DFT results

Crystal, Symmetry, Case, Method, Remark, Calculated bandgap [eV], measured
Rh2NiAl3, P4/mmm, -, HSE12s, -, 0.00, -
MoCr8, I4/mmm, "(101)-oriented surface, 10.8 Å film", PBEsol, -, 0.00, -
Ta4W, -, "(100) film, about 7 Å thick ({210} on the underlying cubic axes), with V for the outermost Ta", HISS, -, 0.00, -
SrS2O6, R3, "sheet, 1 layer", N12-SX, -, 7.64, -
Ti2Mo3, R-3m, "(11-20)-oriented surface, 8.8 Å film", HSE06, -, 0.00, -
Ti3Mo2, R-3m, "(0001)-oriented surface, 4.6 Å film", WC, -, 0.00, -
BaMg5Pt2, Immm, "(010) surface, 8.2 Å film", HSE12s, -, 0.00, -
CrGe2F6, P-1, "sheet, 1 layer", BEEF-vdW, -, 0.99, -
LaTaGe, P4/nmm, "(100) surface, 8.1 Å film", HSE06, -, 0.00, -
Pt3Bi4Te2, P31m, -, HISS, -, 0.00, -
LaRh2Si2N, I4/mmm, "(100)-oriented surface, 6.0 Å film", HSE06, -, 0.00, -
W2TiVO8, Imm2, "(100)-oriented surface, 10.1 Å film", HSE06, doubtful, 0.25, -
PdNi2Al3, P4/mmm, -, optB86b-vdW, -, 0.00, -
Zr2TaFe, P4mm, "(110)-oriented surface, 8.8 Å film", r²SCAN, -, 0.00, -
SrRuPF, P4/nmm, "(100)-oriented surface, 8.0 Å film", PBEsol, -, 0.00, -
Hf2Fe2IrRhIn2, P-4m2, -, rev-vdW-DF2, -, 0.00, -
In10Sn4Bi, I4/m, -, optB88-vdW, -, 0.00, -
CaScB4, P6/mmm, -, r²SCAN, -, 0.00, -
PtPd3Bi8, R-3, "(0001)-oriented surface, 11.7 Å film", PBEsol, -, 0.00, -
NiFe, -, "(110) film, about 10 Å thick ({110} on the underlying cubic axes)", HSE06, -, 0.00, -
TaMo3W4B4, Amm2, -, BEEF-vdW, -, 0.00, -
BaBePH, P3m1, "(11-20)-oriented surface, 17.9 Å film", HISS, -, 2.39, -
Li2Ba2ThS5, C2/m, -, HSEsol, -, 2.63, -
CuAl11, C2/m, "(100)-oriented surface, 21.7 Å film", PBEsol, -, 0.00, -
A15 Fe, -, "(001)-oriented surface, 7.2 Å film", HSE06, -, 0.00, "bulk Fe (phase not stated): band gap = 0 eV (a metal, no gap)"
MgAg3ZnGa, P21/m, "(001)-oriented surface, 8.9 Å film", WC, -, 0.00, -
PdAl2, Fm-3m, "(110)-oriented surface, 14.6 Å film", r²SCAN, -, 0.00, -
NiAuIn4, P4/mmm, "(101) surface, 3.7 Å film", r²SCAN, -, 0.00, -
Ba2La2SbAs, Cmcm, -, WC, -, 0.00, -
β-quartz GeO2, -, -, HSE06, -, 5.19, "GeO2 (rutile, P42/mnm): band gap = 4.6 eV (single crystal, spectroscopic ellipsometry)"
CN, Pnnm, "(010) surface, 15.8 Å film", TASK, -, 0.00, -
CaMnAsH, P4/nmm, "(100)-oriented surface, 7.6 Å film", LDA, -, 0.00, -